DFT results

| Compound | Space group | Case | Functional | V/N [A^3/atom] | lab value |
|---|---|---|---|---|---|
| Ca3GeO | Imma | -1% [100] uniaxial strain | DFT-PBEsol | 20.3 | unstrained Ca3GeO (Pm-3m): volume 21.14 Å³/atom (diffraction) |